Computed values

SnInAu2 (100) surface in Pmn2_1, film thickness 8.1 Å by GGA-PBEsol -> calculated band gap 0.00 eV
ordered Zr0.5Ti0.5O2 in C2/m by B3LYP -> calculated band gap 4.52 eV; vs experiment: Zr0.5Ti0.5O2 (alloy, Pbcn): band gap = 3.65 eV (diffuse reflectance at room temperature)
WRhO2S2 (010) surface in Cmmm, film thickness 12.0 Å by GGA-PBEsol -> calculated band gap 0.00 eV
ordered GeSe0.5S0.5, 2D sheet by LAK -> calculated band gap 1.69 eV
Al3Ga3AsP2Sb3 in P31m by GGA-PBE -> calculated band gap 0.17 eV
SnGeSi2O8 in P1 by HSE06@PBE -> calculated band gap 4.93 eV
InP (110) surface, film thickness 10.4 Å by HSE06@PBE -> calculated band gap 1.63 eV; vs experiment: bulk InP (F-43m): band gap = 1.35 eV (300 K)
Ba2HfZrS6 in P21/c by HSE06@PBE -> calculated band gap 2.13 eV